DFT (r2SCAN) gives NbFeCoGa [F-43m, cubic] a shear modulus of 100 GPa and a Young's modulus of 252 GPa.
DFT (r2SCAN) gives Ti4Ta [P-1, triclinic] a shear modulus of 24 GPa and a Young's modulus of 66 GPa.
DFT (r2SCAN) gives 3R-copper indium oxide a net magnetic moment of 0.00 μB per atom.
r2SCAN+U gives KV4O10 [Pma2] a formation energy of -2.36 eV per atom.
DFT (r2SCAN) predicts that the (210) surface of olivine-type beryllium aluminium oxide has a surface energy of 2.16 J/m².
In the lab, Bi2O2(SeO3) (Aem2) shows a formation enthalpy of -884.5 kJ/mol (polycrystal, 298.15 K, decomposition equilibrium). r2SCAN+rVV10 predicts that Bi2O2(SeO3) [P1, triclinic] (treated as non-magnetic) has a formation energy of -1.22 eV per atom.
DFT (r2SCAN) predicts that FeTa3N6 [Pnma] has a formation energy of -0.90 eV per atom.
r2SCAN+rVV10 predicts that AlCrO4F [Pnna, orthorhombic] has a net magnetic moment of 0.00 μB per atom.
r2SCAN+rVV10 predicts that K5NaHg3PbSn2 [Ama2] has a formation energy of -0.29 eV per atom.
r2SCAN+rVV10 predicts that Y2C3Te [C2/m, monoclinic] (treated as non-magnetic) has a volume of 19.1 Å³ per atom.
hybrid DFT (HSE06) predicts that copper aluminium disulphide (CuAlS2) [Pna2_1, orthorhombic] has a formation energy of -0.98 eV per atom.
r2SCAN+rVV10 predicts that B14Se5 [Cm, monoclinic] has a volume of 12.9 Å³ per atom.
r2SCAN+rVV10 predicts that ScAl4Bi4 [P2/m, monoclinic] has a volume of 25.6 Å³ per atom.
DFT (r2SCAN) gives Au2RuMoO6 [P3] a density of 8.51 g/cm³, an energy above competing phases of 58 meV/atom, a cohesive energy of 4.73 eV/atom and a states at Fermi level of 0.20 per eV per atom.
r2SCAN+U gives the (01-12) surface of La2MgGeO6 [R3, rhombohedral] (remark: may be polar) a surface energy of 1.55 J/m².
DFT (r2SCAN) gives manganese metatitanate (MnTiO3) [R3c, rhombohedral] a shear modulus of 73 GPa and a Young's modulus of 191 GPa.
hybrid DFT (HSE06) gives MnTi2O6 [Pbcn, orthorhombic] (remark: the magnetic order is undecided) a largest atomic moment of 2.58 μB, a magnetisation of 0.40 T and a lead of parallel spins over the best other order of 0.0 meV per magnetic atom.
DFT (PBEsol) gives La2Mn3Pd9P4Te3 [P-6, hexagonal] a formation energy of -0.62 eV per atom.
hybrid DFT (HSE06) predicts that Ca2MgZnAs2Cl2 [P3m1, trigonal] has a formation energy of -1.53 eV per atom.
DFT (r2SCAN) gives Sr2ZnSeO6 [Fm-3m, cubic] a computed least direct gap of 0.73 eV.
In the lab, MnPtGe (P-62c) shows a saturation moment per atom of 1.1 μB (powder, 1.8 K, SQUID magnetometry). DFT (r2SCAN) gives MnPtGe [Pnma, orthorhombic] a largest atomic moment of 4.15 μB, a magnetisation of 0.00 T, a size of the spin polarisation at Fermi level of 0.00 % and a lead of parallel spins over the best other order of -50 meV per magnetic atom.
r2SCAN+U gives NaCaFeO2F2 [P4/nmm, tetragonal] a density of 3.54 g/cm³ and an energy above competing phases of 115 meV/atom.
r2SCAN+rVV10 gives CoSO3·5H2O [P1, triclinic] a shear modulus of 19 GPa and a Young's modulus of 48 GPa.
DFT (r2SCAN) gives Co2HfGe [Fm-3m, cubic] a shear modulus of 81 GPa and a Young's modulus of 213 GPa.